Calculated properties

BEEF-vdW predicts that the (010) surface of CoCuInBi [Pmc21] (11.0 Å film) (remark: doubtful: it includes the strain energy of another functional's geometry) has a γ_surf of 0.4 J/m².

DFT-HSE06 gives Zr2WTiTe8 (zirconium tungsten titanium telluride) [C2/m] (remark: doubtful: it includes the strain energy of another functional's geometry) a heat of formation of -0.6 eV atom⁻¹.

DFT-r2SCAN gives a (110)-oriented film of MnNi3Ga intermetallic (~8 Å thick, indexed on the ordered crystal's axes, outermost Ni replaced by Pd) a computed VBM–CBM gap of 0.0 eV.

TASK predicts that the (010) surface of Li2TaO3 [C2/m] (4.4 Å film) has a conduction band minimum below the vacuum level of 1.2 eV.

DFT-PBEsol gives the (100) surface of ErTiSi (erbium titanium silicide) [P4/nmm] (t_film = 4.0 Å) a mean nearest-neighbour (NN) spacing of 2.638 Å, a geometric slab thickness excluding atomic radii of 2.240 Å and a minimum nearest-neighbour distance of 2.543 Å.

DFT-PBEsol predicts that a cadmium dopant on a zinc site (CdZn) (site 6 of 8) in ordered ZnS0.625Te0.375 [P3m1] (1 of 32 replaced) has a substitution energy of 0.2 eV.

DFT-HSE06 predicts that the (10-11) surface of Au3Ag2Sn3 intermetallic [P63/mcm] (t_film = 11.2 Å) has a computed VBM–CBM gap of 0.0 eV.

HISS predicts that Zr8Ga4BC3 [R-3m] (remark: doubtful: it includes the strain energy of another functional's geometry) has a Zr2GaC–Zr2GaB mixing energy (R-3m endmembers as reference) of -5.725 meV/atom.

TM predicts that Mn substituting for Cu in stannite Cu2CdSiTe4 [I-42m] (1 in 8) (remark: doubtful: the moment doesn't fit the electron count, so bands are partly filled on this k-mesh) has a total spin moment per cell of 4.37 Bohr magnetons and a max. atomic spin moment m_s of 3.981 Bohr magnetons.

DFT (LDA) predicts that Ba2Pt4NiGe3 [P-4m2] has a mean density of states in a window of roughly ±0.4 eV centred on E_F of 0.767 states/eV per atom.

DFT-PBEsol predicts that the (001) surface of CoCrP2 (cobalt chromium phosphide) [P21/m] (t_film = 11.6 Å) has a mean density of states in a window of roughly ±0.2 eV centred on E_F of 0.807 states/eV per atom.

DFT-PBEsol gives a neutral Cu vacancy (site 4 of 4) in HfZrCu6 [Pmm2] (32-atom cell, from the pure elements) a formation enthalpy of 1.0 eV.

DFT-r2SCAN predicts that a neutral native strontium interstitial (Sr_i) in BaSrAl4O8 (barium strontium aluminum oxide) [P-31m] (42-atom supercell) has a computed widest DOS gap near the Fermi level E_F of 4.826 eV and a computed energy of the lowest unoccupied state relative to the highest occupied state of 0.369 eV.

DFT (LDA) gives a neutral zirconium monovacancy (VZr) in ZrSHCl [R3m] (28-atom supercell, referenced to the pure elements) (remark: doubtful: it includes the strain energy of another functional's geometry) a formation enthalpy of 6.2 eV.

DFT-r2SCAN predicts that a neutral Mo-on-Pt antisite in Mo2CrPtN [P4/mmm] (30-atom cell) (remark: doubtful) has a mean density of states in a window of roughly ±0.4 eV centred on E_F of 0.663 states/eV per atom, an electron spin polarization in an energy window around E_F of -4.76 %, a total spin moment per cell of 7.767 Bohr magnetons and a max. atomic spin moment m_s of 2.366 Bohr magnetons.

DFT-HSE06 gives an indium dopant on a silicon site (InSi) (next to 4 Mo, 1 Si and 4 Ti) in Ti2Mo3Si4 (titanium molybdenum silicide) [P21/c] (1 of 16 replaced) a mean density of states in a window of roughly ±0.4 eV centred on E_F of 0.481 states/eV per atom.

DFT-r2SCAN predicts that a germanium dopant on a nitrogen site (GeN) (4-fold site) in LaTaN2O [Fmm2] (1 of 12 replaced) has an a of 7.963 Å, a lattice parameter b of 8.020 Å, a lattice parameter c of 8.990 Å, a mean dopant–neighbour distance over the 2 closest atoms of 2.552 Å and a volume change per atom of 8.507 %.

DFT-PBEsol predicts that Pt3Cu2In intermetallic [Cmmm] has a mean density of states in a window of roughly ±0.4 eV centred on E_F of 0.419 states/eV per atom, an isotropic shear modulus μ (Hill approximation) of 63.98 GPa, a polycrystalline Young's modulus (Hill) of 174.0 GPa, a ν_VRH of 0.360, an aggregate compressional wave velocity V_P of 4.300 km s⁻¹ and an isotropic aggregate V_S of 2.012 km s⁻¹.

DFT-r2SCAN gives a neutral oxygen monovacancy (VO) (next to 4 Cd and 2 Zn) in Mg2CdZnO4 (magnesium cadmium zinc oxide) [P4/mmm] (32-atom supercell) a computed widest DOS gap near the Fermi level E_F of 0.705 eV and a computed energy of the lowest unoccupied state relative to the highest occupied state of 0.705 eV.

r2SCAN+rVV10 predicts that the (10-11) surface of TiMo4 intermetallic [R-3m] (t_film = 11.0 Å) has a WF of 3.6 eV.

RS-DDH gives β-cristobalite SiO2 [I-42d] an E_onset (α = 10 μm⁻¹) of 11.96 eV, a spectral reflectance at 589 nm of 2.557 %, an index of refraction at 589 nm of 1.381, an extinction coefficient k at 589 nm of 0.000, an index of refraction at 193 nm of 1.426 and an extinction coefficient k at 193 nm of 0.000. Experiment gives SiO2 (phase not stated) a refractive index of 1.55 (mean index).

vdW-DF2 predicts that Ga2BN3(100) [Imm2] (t_film = 5.9 Å) has a computed VBM–CBM gap of 1.9 eV.

r2SCAN+SOC predicts that a sheet of SnI2O6F2 [P21] (2 layers) has a computed VBM–CBM gap of 3.8 eV. In the lab, bulk SnI2O6F2 (P21) shows a band gap of 4.08 eV.

DFT-r2SCAN gives 2H-YCuO2(11-20) (t_film = 8.8 Å) a γ_surf of 1.1 J/m².

DFT-HSE06 predicts that a neutral As vacancy (site 2 of 2) in In5N2PAs2 [Cm] (30-atom cell, from the pure elements) (remark: doubtful: it includes the strain energy of another functional's geometry) has a formation enthalpy of 1.5 eV.

DFT-HSE06 gives the (101) surface of CaAu4Ag2 intermetallic [I4/mmm] (t_film = 12.8 Å) (remark: doubtful: it includes the strain energy of another functional's geometry) a γ_surf of 0.8 J/m².

DFT-r2SCAN predicts that a neutral zirconium monovacancy (VZr) in Sc2ZrAlC (scandium zirconium aluminum carbide) [P4/mmm] (30-atom supercell) (remark: doubtful: the cell, or its vacuum, may be too small for this result) has a largest host-atom relaxation distance of 0.223 Å.

SG4 gives a neutral vanadium antisite on the platinum site (next to 3 Pd, 8 Pt and 1 V) in VPt4Pd2 intermetallic [C2/m] (28-atom supercell) a mean density of states in a window of roughly ±0.4 eV centred on E_F of 0.994 states/eV per atom.

PET-OMAD-S (machine-learned potential) gives a nitrogen dopant on a boron site (NB) in Pd2B (palladium boride) [Pnnm] (1 of 8 replaced) a substitution energy of 2.2 eV.

TM predicts that WTiO4 (tungsten titanium oxide) [I-4m2] has a heat of formation of -2.4 eV atom⁻¹.

MACE-MPA-0 (machine-learned potential) predicts that In3Ga2P4Sb [Cm] has a heat of formation of -0.3 eV atom⁻¹.

SCAN predicts that a neutral hafnium monovacancy (VHf) in K2HfTeO6 [Fm-3m] (40-atom supercell) has a total spin moment per cell of 3.931 Bohr magnetons and a max. atomic spin moment m_s of 0.341 Bohr magnetons.